Simulation summary

According to PBE, orthorhombic CoCu2Pt2RuTi2 [#47] (2/2 SL) has a calculated Eg of 0.00 eV. At the r2SCAN level, a sheet of PtSSe (2L, θ = 180°, Se atop Se) (remark: doubtful) shows an electron affinity of 5.29 eV. According to PET-MAD-S 1.6 (machine-learned potential), monoclinic GeSi3TaW [#8] has an average volume per atom of 14.3 Å³ per atom. At the PET-MAD-S 1.6 (machine-learned potential) level, hexagonal ordered Ta0.5Nb0.5C [#187] shows a bulk elastic modulus of 227 GPa. According to HSE06, a sheet of CoI2 (cobalt(II) iodide) has a largest local magnetic moment (spin contribution) of 1.346 μB. According to r2SCAN, a sheet of MoSe2 (two layers, turned 180°, Se over a hollow) has an electron affinity of 3.96 eV. According to HSE06@PBE, a sheet of InS (indium monosulfide) (2L, θ = 180°, S atop S) has an electron affinity of 4.39 eV. According to PBE, LiScSeS [P3m1] (2 + 2 superlattice) has a directionally averaged hole effective mass (harmonic mean) of 0.689 m0. At the PBEsol level, monoclinic GeNb2Si3Ta2 [#6] shows a unit-cell edge length a of 4.917 Å, a lattice parameter b of 3.229 Å, a c-axis length of 8.003 Å, a D_calc of 9.208 g cm⁻³, an avg. NN distance rNN of 2.648 Å and a β angle of the conventional unit cell of 90.01 degrees. According to TPSS, orthorhombic Al2AsIn2P2Sb [#25] (1/1 SL) has a conduction-band effective mass of 0.13 m0. According to PBE, monoclinic Cd3S2SeTeZn [#6] (3/3 SL) has a D_calc of 5.035 g cm⁻³, an avg. NN distance rNN of 2.548 Å, a unit-cell edge length a of 7.062 Å, a lattice parameter b of 4.255 Å, a c-axis length of 22.17 Å and a β angle of the conventional unit cell of 90.01 degrees. At the PET-OMat-S (machine-learned potential) level, tetragonal Bi2LiNaTe4 [#119] (1/1 SL) shows an average volume per atom of 31.8 Å³ per atom. At the PBEsol level, monoclinic C2N2Nb2TaV [#6] (1/1 SL) shows an electronic DOS in a window of about ±0.4 eV centered on the Fermi energy of 0.560 states/eV per atom. At the PBE level, tetragonal Al6AuSn [#129] (2/2 SL) (remark: doubtful: the k-mesh, or the interpolation on it, may be too coarse) shows an electronic DOS in a window of about ±0.4 eV centered on the Fermi energy of 0.419 states/eV per atom. According to r2SCAN+rVV10+SOC, a sheet of WS2 (tungsten disulfide) (parallel bilayer, S-on-W stacking) has a calculated Eg of 1.34 eV. At the PBEsol level, a sheet of MoTe2 (molybdenum ditelluride) (2L, θ = 180°, Te atop Te) shows a valence band maximum below the vacuum level of 4.88 eV. According to r2SCAN, tetragonal Al2LaO6Sc [#123] (2/2 SL) has an average volume per atom of 10.1 Å³ per atom. According to PET-OMat-S (machine-learned potential), Ta2MoWN4 [P-6m2] (1 + 1 superlattice) has a bulk elastic modulus of 349 GPa. According to GFN1-xTB (tight binding), hexagonal MoS2Se2W [#187] (2/2 SL) has a bulk elastic modulus of 54 GPa. At the PBEsol level, orthorhombic CsO (cesium peroxide) [#71] shows an average volume per atom of 25.4 Å³ per atom. As measured, CsO (Immm) has a volume of 26.11 Å³/atom (diffraction). According to PBE, rock-salt ZrN [Fm-3m] (remark: doubtful) has a ΔEf of -1.76 eV per atom. Measurements on ZrN (Fm-3m) find a formation enthalpy of -365.3 kJ/mol (fcc metal lattice, 298 K). According to LDA, a sheet of O3PV (remark: doubtful: a missing or small moment may come from starting with too little spin, or none) has an electron affinity of 5.23 eV. According to SevenNet-0 (machine-learned potential), hexagonal InSc2 [#194] has an average volume per atom of 23.4 Å³ per atom. According to LDA, a sheet of TaSe2 (two layers, turned 180°, Se over Se) has an electronic DOS in a window of about ±0.2 eV centered on the Fermi energy of 0.817 states/eV per atom. At the PBEsol level, trigonal C2Cs2Pt [#164] shows a conduction-band effective mass of 0.31 m0. According to r2SCAN, PbHgSTe [P3m1] has a ΔEf of -0.21 eV per atom. According to PBEsol, trigonal LaYO3 (lanthanum yttrium oxide) [#156] (1/1 SL) has an average volume per atom of 14.6 Å³ per atom. According to r2SCAN, orthorhombic ordered PdSi0.5Ge0.5 [#26] (1/1 SL) has an electronic DOS in a window of about ±0.4 eV centered on the Fermi energy of 0.252 states/eV per atom. At the RPBE level, tetragonal CaLa [#123] (1/1 SL) shows a ρλ figure of merit for c-axis transport of 19.67 10⁻¹⁶ Ω m². At the PBE level, orthorhombic AlGaInSb3 [#31] (2/2 SL) shows an average volume per atom of 32.2 Å³ per atom. According to PBEsol, MnP-type palladium monosilicide (remark: doubtful: the average over energy may be far from the value at the Fermi level itself, and can even change the other way) has an electronic DOS in a window of about ±0.4 eV centered on the Fermi energy of 0.263 states/eV per atom. According to PBEsol, Ga2SbAs [Pmm2] (3 + 3 superlattice) has a D_calc of 5.465 g cm⁻³, an avg. NN distance rNN of 2.512 Å, a unit-cell edge length a of 4.165 Å, a lattice parameter b of 12.55 Å, a c-axis length of 5.861 Å and an average distance from Sb to its 4 nearest neighbors of 2.619 Å.